Simulation summary

According to r²SCANh, the magnesium rhodium tin oxide Mg16RhSn15O48 (R3) has an enthalpy of formation of -2.27 eV/atom.

At the r2SCAN meta-GGA level, the tin vanadium oxide SnV4O12 (C2) shows an enthalpy of formation of -2.33 eV/atom.

According to r2SCAN meta-GGA, the Lu-Pt compound Lu7Pt3 (P63mc) has an enthalpy of formation of -0.90 eV/atom.

At the r²SCAN+rVV10 level, the yttrium indium selenide Y5InSe4 (I4/m) shows an enthalpy of formation of -1.77 eV/atom.

At the r2SCAN meta-GGA level, La2H4Se (R-3m) shows an enthalpy of formation of -1.16 eV/atom.

According to HSE06+D3, CuAlP2Se6 (R3) has an enthalpy of formation of -0.39 eV/atom.

According to HSEsol, Mg12Cd4Te15S (R3m) has an enthalpy of formation of -0.92 eV/atom.

According to r2SCAN meta-GGA, the Y-Mg-Pt compound YMg2Pt (Cmcm) has an enthalpy of formation of -0.76 eV/atom.

According to HSE06 hybrid DFT, kuramite Cu3SnS4 has an enthalpy of formation of -0.39 eV/atom.

According to r²SCAN+rVV10, the magnesium mercury cadmium selenide Mg2HgCdSe4 (P-4m2) has an enthalpy of formation of -0.96 eV/atom.

In experiments on PdAu3 (alloy, Fm-3m), the formation enthalpy is -32 kJ/mol (298 K, direct reaction calorimetry). At the r²SCAN+rVV10 level, the Pd-Au compound PdAu3 (I4/mmm) shows an enthalpy of formation of -0.09 eV/atom.

At the r²SCAN+rVV10 level, the lithium bismuth sulfide LiBiS2 (I41/amd) shows an enthalpy of formation of -0.85 eV/atom.

According to HSE06 hybrid DFT, titanite-type CaAlTaO5 has an enthalpy of formation of -3.16 eV/atom.

At the HSEsol level, TiSn24Ge7O40 (P1) shows an enthalpy of formation of -1.45 eV/atom.

According to r2SCAN meta-GGA, GdHf2N3 (P-3m1) has an enthalpy of formation of -1.90 eV/atom.

According to r²SCAN+rVV10, trirutile magnesium bismuthate has an enthalpy of formation of -1.45 eV/atom.

At the r2SCAN meta-GGA level, the Ta-Sn compound Ta8Sn (C2/m) shows an enthalpy of formation of -0.01 eV/atom.

According to r2SCAN meta-GGA, LaNi2Si (Cmcm) has an enthalpy of formation of -0.62 eV/atom.

According to r²SCANh, the lead hafnium titanium oxide Pb16HfTi15O48 (Fm-3m) has an enthalpy of formation of -2.53 eV/atom.

At the HSE06+D3 level, CaHgO2 (R-3m) shows an enthalpy of formation of -1.83 eV/atom.

According to r²SCAN+U, Ca3Co2Ge3O12 (Ia-3d) has an enthalpy of formation of -2.27 eV/atom.

According to r2SCAN meta-GGA, ZrV2Se4 (C2/m) has an enthalpy of formation of -1.24 eV/atom.

At the r2SCAN meta-GGA level, Hf36NiSi17C18 (Amm2) (no spin) shows an enthalpy of formation of -0.83 eV/atom.

According to r2SCAN meta-GGA, the Ca-Pd-Ga compound Ca2Pd2Ga (Fdd2) has an enthalpy of formation of -0.79 eV/atom.